## BaTaIr₆Si₄ [P6/mmm]
GGA-PBE results
remark: doubtful: it includes the strain energy of another functional's geometry
formation energy: -0.34 eV/atom

## PtHg₄ [Im3̄m]
r²SCAN results
formation energy: -0.13 eV/atom
measured: formation enthalpy = -82 kJ/mol (quoted)

## ordered Mg₀.₅Zn₀.₅O [P3m1], +3% (0001) biaxial strain
GGA-PBEsol results
calculated band gap: 1.56 eV
measured: Mg0.5Zn0.5O (alloy, P63mc): band gap = 4.5 eV (film)

## Ca₂CuNi₂O₅ [Cmmm]
r²SCAN results
net magnetic moment: 0.00 μB/atom

## zinc-blende AlAs [F-43m]
GFN1-xTB (tight binding) results
shear modulus (Hill average): 27.43 GPa
Young's modulus (Hill average): 72.35 GPa
energy relative to the Pa-3 structure: -17.55 meV/atom
Poisson's ratio (Hill average): 0.319
Vickers hardness (empirical estimate): 4.141 GPa
longitudinal speed of sound in a polycrystal: 5.145 km/s
measured: shear modulus = 44 GPa, Young's modulus = 116 GPa, Poisson's ratio = 0.3 (zincblende), Knoop hardness = 490 kgf/mm², longitudinal speed of sound = 5.7 km/s (approximate, derived from GaAs/AlAs superlattice line frequencies with elastic model, along growth axis, Raman folded acoustic phonons)

## Sn₃S₂Se₄ [P3m1], ε_[11̄00] = +1.5%, uniaxial
PET-OMAD-S+D3(BJ) (machine-learned potential) results
remark: doubtful: it relaxed to a cell whose proportions differ from the given one's by over 8%
energy relative to the unstrained cell: 1.359 meV/atom
uniaxial stress, positive in tension: 1.273 GPa

## MgZn₂O₃ [P3m1]
GGA-PBEsol results
remark: doubtful
static dielectric constant: 8.4

## Li3SbO3 [I-43m]
SevenNet-l3i5 (machine-learned potential) results
formation energy: -1.76 eV/atom

## Au [Fm-3m]
SevenNet-l3i5 (machine-learned potential) results
bulk modulus: 139 GPa
measured: bulk modulus = 173.2 GPa (fcc, 293 K)

## Al₆Te₃Se₂S, two-dimensional structure
PBE+D3(BJ) results
remark: doubtful
ionization energy: 4.61 eV

## 3C-silicon carbide [F4̄3m], ε_[110] = +1%, uniaxial
GGA-PBEsol results
density: 3.193 g/cm³
mean distance to the nearest neighbour: 1.888 Å
shortest distance from C to its first shell of neighbours: 1.888 Å
longest distance from C to its first shell of neighbours: 1.895 Å
mean transverse strain: -0.157 %
measured: unstrained SiC (3C, F-43m): density = 3.2 g/cm³ (300 K)

## FeCoNi [P3m1], +1.5% (0001) biaxial strain
GGA-PBE results
strain normal to the (0001) plane: -0.999 %

## WVN₂ [P3m1]
MACE-MPA-0 (machine-learned potential) results
bulk modulus: 219 GPa

## Ti3TaSi8 [C222]
PET-OMat-S (machine-learned potential) results
volume: 14.3 Å³/atom

## Pd5AuSn2 [Amm2]
LDA results
density of states within about 0.2 eV of the Fermi level: 0.373 states/eV per atom

## TaVSe5 [Pm], at 4 GPa
GGA-PBEsol results
density of states within about 0.2 eV of the Fermi level: 0.609 states/eV per atom
spin polarisation near the Fermi level: 20.20 %
largest spin moment on one atom: 0.489 μB